Calculations on GePbS3SeSn2 (Pm) with SOGGA (remark: doubtful: differences from other cells or methods may come from unequal k-meshes, smearings or other settings) yield a lowest optical phonon at the zone centre (negative if imaginary) of 32.26 cm⁻¹.
With HSE06, we obtain for CoPt4 (I4/m) a calculated band gap of 0.00 eV.
Calculations on lonsdaleite (carbon) (P6_3/mmc) with vdW-DF2 yield a volume of 5.9 Å³ per atom. In the lab, C (P63/mmc) shows a volume of 5.56 Å³/atom (diffraction).
With MACE-MPA-0 (machine-learned potential), we obtain for Cr4NbZr (F-43m) (remark: without LO-TO splitting) a top optical phonon of 297 cm⁻¹.
With PET-OMat-S (machine-learned potential), we obtain for Al2Ba3In3Pt3Zn (Cm) an energy of formation of -0.60 eV per atom.
Calculations on Sc7Ti (P-6m2) with PBEsol yield a density of states within about 0.4 eV of the Fermi level of 1.646 states/eV per atom, a shear modulus (Hill average) of 36.02 GPa, a Young's modulus (Hill average) of 90.63 GPa, a highest zone-centre vibration of the computed cell of 242.5 cm⁻¹, an energy of mixing from Ti and Sc in the P63/mmc structure of 42.40 meV/atom and a Poisson's ratio (Hill average) of 0.258.
With LAK, we obtain for RhPt4Al5 (P4/mmm) a density of states within about 0.2 eV of the Fermi level of 0.372 states/eV per atom.
Calculations on Cu3W4 (P6/mmm) with PET-MAD-S 1.6 (machine-learned potential) yield an elastic constant C44 of 42.03 GPa, a Poisson's ratio (Hill average) of 0.338, a longitudinal speed of sound in a polycrystal of 4.616 km/s, a transverse speed of sound in a polycrystal of 2.282 km/s and an elastic Debye temperature of 316.9 K.
With GLLB-SC, we obtain for Se2Sr3Te (P-3m1) a mean electron mass of 0.40 electron masses.
With PBEsol, we obtain for Au4HfMn (P4/mmm) a net moment of 0.66 μB per atom.
With AM05, we obtain for AuNiSb2 (P-3m1) a calculated band gap of 0.00 eV.
Calculations on Al2Ga2Mg (I4/mmm) with PBEsol yield a density of states within about 0.2 eV of the Fermi level of 0.306 states/eV per atom.
With r2SCAN, we obtain for rock-salt BaSe (Fm-3m) a longitudinal speed of sound in a polycrystal of 3.767 km/s, a transverse speed of sound in a polycrystal of 2.164 km/s and an elastic Debye temperature of 215.4 K.
With PET-OMAD-S+D3(BJ) (machine-learned potential), we obtain for AuInTi (F-43m) (remark: without LO-TO splitting) a top optical phonon of 214 cm⁻¹.
With MACE-MPA-0 (machine-learned potential), we obtain for FeNb5 (P4/mmm) (+0.8% biaxial strain in the (001) plane) (remark: without LO-TO splitting) a top optical phonon of 229 cm⁻¹.
Calculations on AuC2K (P4_2/mmc) with LDA (remark: doubtful: it relaxed to a cell whose proportions differ from the given one's by over 8%) yield a volume of 22.3 Å³ per atom.
With HSE06, we obtain for AuCuSn (I4/mmm) (remark: without LO-TO splitting) a top optical phonon of 173 cm⁻¹.
Calculations on N4TaTiV2 (Pmm2) with r2SCAN+SOC yield a volume of 9.4 Å³ per atom.
Calculations on AlB4N5 (I-4) (+4.5% biaxial strain in the (001) plane) with PET-MAD-S 1.6 (machine-learned potential) yield a volume of 7.1 Å³ per atom.
With HSE06, we obtain for Ge2LaNbO8 (I-4) a volume of 11.2 Å³ per atom.
With LDA, we obtain for AgPd2Zn (P4/mmm) a density of states within about 0.2 eV of the Fermi level of 0.241 states/eV per atom and a mean Fermi velocity of 9.470 10⁵ m/s.
Calculations on NiRu2W (P4/mmm) (-1% uniaxial strain along [001]) with HSE06 yield a lowest optical phonon at the zone centre (negative if imaginary) of 107.0 cm⁻¹.
With PBEsol, we obtain for AuCa2NRh (P4/mmm) a lowest optical phonon at the zone centre (negative if imaginary) of 35.25 cm⁻¹, a resistivity from phonons at 300 K (in the basal plane) of 24.36 μΩ cm, a resistivity from phonons at 300 K (along c) of 3.067 μΩ cm, an electron-phonon coupling constant λ of 0.187 and an electrons' mean free path at 300 K of 18.70 nm.
Calculations on Ag2BaSe2 (P-3m1) with PET-OMAD-S (machine-learned potential) yield a volume of 25.5 Å³ per atom.
With BEEF-vdW, we obtain for AlTa2Zn (Amm2) (+3% biaxial strain in the (001) plane) a density of states within about 0.2 eV of the Fermi level of 0.504 states/eV per atom, a mean Fermi velocity of 3.649 10⁵ m/s, an energy relative to the unstrained cell of 28.08 meV/atom and a mean in-plane stress, positive in tension of 8.821 GPa.
Calculations on Al3As7Ga2In2 (R3m) with r2SCAN yield a calculated band gap of 0.62 eV.
With PBEsol, we obtain for Al5As3O3 (Pmm2) a lowest optical phonon at the zone centre (negative if imaginary) of 66.62 cm⁻¹.
With LDA, we obtain for PdPtW (Cmcm) (+3.6% biaxial strain in the (100) plane, other dimensions held) a calculated band gap of 0.00 eV.
Calculations on I8Li2ScY (C2/m) with r2SCAN+D3(BJ) (remark: doubtful) yield a mean electron mass of 1.06 electron masses.
Calculations on Cu2S4SiSr (I-42m) with PBEsol (remark: doubtful) yield a mean electron mass of 0.50 electron masses.
Calculations on F2IK (P6_3/mmc) with r2SCAN yield a volume of 25.8 Å³ per atom.
Calculations on In2Ru (P4/mmm) with HSE06 yield a volume of 20.9 Å³ per atom.